We ran DFT (r2SCAN) on CoGa3 (P42/mnm, tetragonal) and found that its formation enthalpy is -0.19 eV per atom. Measurements on it find a formation enthalpy of -0.3047 eV/atom (powder, 298 K, direct synthesis calorimetry). When CuMg2GaSe4 (I-42m, tetragonal) is calculated with AMSET without the carriers' screening of phonons (r²SCAN's bands fitted to HSE06's, with spin-orbit coupling), the ratio of POP to total scattering rate for holes in the pristine crystal at T = 600 K is 96 %, the AMSET p-type PF_best/PF_worst at 600 K and the optimal doping for the best axis is 1.3, the AMSET best-axis power factor S²σ at optimal hole doping at 600 K is 9.1 μW/(cm K²), the electrical conductivity σ computed with AMSET for 10¹⁹ cm⁻³ hole doping at 600 K is 9 S/cm and the hole drift mobility μ computed using AMSET at a carrier density of 10¹⁹ cm⁻³ and 600 K is 5 cm²/(V s). When LiGaCl4 (P21/c) is calculated with DFT (r2SCAN), the magnetic moment is 0.00 Bohr magnetons per atom. When the (10-11) surface of Ta3Nb3Sn2 (R32) is calculated with DFT (r2SCAN), the surface energy is 2.09 J/m². When LaY2OsSi2 (Pnma, orthorhombic) is calculated with r²SCAN, with independent particles, the k_film(193 nm) is 1.94, the index of refraction of the film at 193 nm is 1.52 and the thickness for OD 3 at 193 nm is 56 nm. When CaPd2Si (Pnma) is calculated with DFT (r2SCAN), the highest Γ-point phonon frequency without LO–TO splitting is 338 cm^-1, the lowest optical phonon frequency is 43 cm^-1 and the ν(Ca) for oscillation in unison with its own images is 190.1 cm^-1. We ran DFT (r2SCAN) on kappa-Co3AlC (Pm-3m, cubic) and found that its density is 6.97 g cm⁻³, its energy relative to competing phases is 112 meV atom⁻¹, its cohesive energy (E_coh) is 5.18 eV per atom and its DOS(E_F) is 0.35 per eV per atom. We ran r²SCAN with spin-orbit coupling on KSn (I41/acd, tetragonal) (temperature: 600, doping: 19) and found that its conductivity effective mass m*_c for 10¹⁹ cm⁻³ n-type doping at 600 K is 0.85 m_0, its power factor S²σ at optimal electron doping at 600 K for a relaxation time of 10 fs is 33.0 μW/(cm K²), its n-type PF_max (best axis, 600 K, τ = 10 fs) is 46.9 μW/(cm K²), its hole inertial (conductivity) effective mass at 600 K for p = 10¹⁹ cm⁻³ is 1.27 m_0, its maximum p-type power factor at 600 K (τ = 10 fs) is 10.8 μW/(cm K²) and its peak thermoelectric power factor (PF) for holes along the most favourable axis at 600 K with a constant relaxation time of 10 fs is 15.3 μW/(cm K²).